Computed values

RPBE predicts that Zr6Si2O15 (Cm) (compare: elements) has a RPBE equilibrium volume of 11.65 Å^3/atom and a formation energy computed using the RPBE functional of -2.916 eV per atom.

RPBE gives monoclinic Nb6C5 (compare: mixture) a RPBE equilibrium volume of 12.43 Å^3/atom and a formation energy computed using the RPBE functional of -0.586 eV per atom. In experiments on it, the volume is 12.00 Å³/atom (diffraction).

RPBE gives PrPdZn (P-62m) (compare: structure) (remark: 4f levels left out) a RPBE equilibrium volume of 22.42 Å^3/atom and a formation energy computed using the RPBE functional of -0.666 eV per atom.

RPBE predicts that LiMgPdSb (F-43m) (compare: mixture) has a RPBE equilibrium volume of 18.18 Å^3/atom and a formation energy computed using the RPBE functional of -0.554 eV per atom.

RPBE gives TiCu2 (Cmcm) (compare: mixture) a RPBE equilibrium volume of 13.94 Å^3/atom, a formation energy computed using the RPBE functional of -0.111 eV per atom and a largest magnetic moment on any atom in GGA-RPBE of 0.49 Bohr magnetons.

RPBE predicts that Mg4RhAg3 (P4/mmm) (compare: elements) has a RPBE equilibrium volume of 18.32 Å^3/atom and a formation energy computed using the RPBE functional of -0.306 eV per atom.

RPBE gives Hf5Si3 (P6_3/mcm) (compare: mixture) a RPBE equilibrium volume of 18.93 Å^3/atom and a formation energy computed using the RPBE functional of -0.714 eV per atom. Experiment gives it a formation enthalpy of -559 kJ/mol (298 K).

RPBE predicts that Cu2MgSiSe4 (Pmn21) (compare: mixture) has a RPBE equilibrium volume of 23.42 Å^3/atom and a formation energy computed using the RPBE functional of -0.492 eV per atom. In the lab, it shows a volume of 21.98 Å³/atom (293 K, diffraction).

RPBE predicts that Ti2GeSi (P21/m) (compare: elements) has a RPBE equilibrium volume of 15.92 Å^3/atom and a formation energy computed using the RPBE functional of -0.645 eV per atom.

RPBE gives CaAuBi (F-43m) (compare: mixture) a RPBE equilibrium volume of 29.31 Å^3/atom and a formation energy computed using the RPBE functional of -0.714 eV per atom. Measurements on it find a volume of 26.80 Å³/atom (diffraction).

RPBE gives LaPdSb2 (P4/nmm) (compare: mixture) a RPBE equilibrium volume of 26.80 Å^3/atom and a formation energy computed using the RPBE functional of -0.869 eV per atom.

RPBE predicts that Ti11B24As (R-3m) (compare: mixture) has a RPBE equilibrium volume of 8.87 Å^3/atom and a formation energy computed using the RPBE functional of -0.835 eV per atom.

RPBE predicts that Sr2Mg12Pt7 (P-6) (compare: mixture) has a RPBE equilibrium volume of 21.15 Å^3/atom and a formation energy computed using the RPBE functional of -0.714 eV per atom.

RPBE gives Co3In2O8 (C2/m) (compare: mixture) a RPBE equilibrium volume of 11.08 Å^3/atom, a formation energy computed using the RPBE functional of -1.041 eV per atom and a largest magnetic moment on any atom in GGA-RPBE of 0.34 Bohr magnetons.

RPBE gives SrAu2Ga (Pnma) (compare: mixture) a RPBE equilibrium volume of 23.85 Å^3/atom and a formation energy computed using the RPBE functional of -0.619 eV per atom.

RPBE gives Pd5Sn2 (Ibam) (compare: mixture) a RPBE equilibrium volume of 17.70 Å^3/atom and a formation energy computed using the RPBE functional of -0.474 eV per atom.

RPBE predicts that hexagonal WC (P-6m2) (compare: elements) has a RPBE equilibrium volume of 10.64 Å^3/atom and a formation energy computed using the RPBE functional of -0.102 eV per atom. In experiments on it, the volume is 10.32 Å³/atom (diffraction) and the formation enthalpy is -40.1 kJ/mol (at 298 K, by combustion calorimetry).

RPBE gives chalcopyrite MgSnSb2 (compare: mixture) a RPBE equilibrium volume of 36.96 Å^3/atom and a formation energy computed using the RPBE functional of -0.167 eV per atom.

RPBE predicts that beta′-AuZn (compare: structure) has a RPBE equilibrium volume of 16.70 Å^3/atom and a formation energy computed using the RPBE functional of -0.211 eV per atom. Experimentally, AuZn (Pm-3m) has a volume of 16.23 Å³/atom (diffraction) and a formation enthalpy of -46.1 kJ/mol (298 K).

RPBE predicts that PoO2 (Fm-3m) (compare: elements) has a RPBE equilibrium volume of 14.23 Å^3/atom and a formation energy computed using the RPBE functional of -0.773 eV per atom. In experiments on it, the volume is 14.93 Å³/atom (diffraction) and the formation enthalpy is -60 kcal/mol (298 K).

RPBE predicts that Pr3CuSi2 (Pnma) (compare: elements) (remark: 4f levels left out) has a RPBE equilibrium volume of 25.98 Å^3/atom and a formation energy computed using the RPBE functional of -0.554 eV per atom.

RPBE gives SrCoGa4 (Pmma) (compare: mixture) a RPBE equilibrium volume of 19.70 Å^3/atom and a formation energy computed using the RPBE functional of -0.339 eV per atom.

RPBE predicts that BaAu5 (P6/mmm) (compare: mixture) has a RPBE equilibrium volume of 23.66 Å^3/atom and a formation energy computed using the RPBE functional of -0.463 eV per atom. Experimentally, it has a volume of 21.23 Å³/atom (diffraction).

RPBE predicts that Ba2Pd5Au12 (R-3m) (compare: mixture) has a RPBE equilibrium volume of 20.71 Å^3/atom and a formation energy computed using the RPBE functional of -0.347 eV per atom.

RPBE predicts that YNi2Ge3 (I4/mmm) (compare: mixture) has a RPBE equilibrium volume of 17.22 Å^3/atom and a formation energy computed using the RPBE functional of -0.547 eV per atom.

RPBE gives UIr3 (Pm-3m) (compare: elements) a RPBE equilibrium volume of 16.79 Å^3/atom, a formation energy computed using the RPBE functional of -0.643 eV per atom and a largest magnetic moment on any atom in GGA-RPBE of 0.00 Bohr magnetons. Experimentally, UIr3 (Pm-3m) has a volume of 16.45 Å³/atom (diffraction).

RPBE predicts that YCoAl2 (Cmcm) (compare: mixture) has a RPBE equilibrium volume of 18.26 Å^3/atom and a formation energy computed using the RPBE functional of -0.523 eV per atom.

RPBE predicts that Y3Fe2Si3 (Cmcm) (compare: mixture) has a RPBE equilibrium volume of 18.95 Å^3/atom, a formation energy computed using the RPBE functional of -0.644 eV per atom and a largest magnetic moment on any atom in GGA-RPBE of 1.41 Bohr magnetons.

RPBE gives Zr4CuP (P4/mcc) (compare: mixture) a RPBE equilibrium volume of 19.34 Å^3/atom and a formation energy computed using the RPBE functional of -0.560 eV per atom.

RPBE gives TaGe (P2_13) (compare: mixture) a RPBE equilibrium volume of 17.25 Å^3/atom and a formation energy computed using the RPBE functional of -0.271 eV per atom.

RPBE predicts that GaZr4N3 (P6_3/mmc) (compare: mixture) has a RPBE equilibrium volume of 14.42 Å^3/atom and a formation energy computed using the RPBE functional of -1.314 eV per atom.

RPBE gives MnAl6 (Cmcm) (compare: mixture) a RPBE equilibrium volume of 15.65 Å^3/atom, a formation energy computed using the RPBE functional of -0.160 eV per atom and a largest magnetic moment on any atom in GGA-RPBE of 0.00 Bohr magnetons. Measurements on it find a formation enthalpy of -86.65 kJ/mol.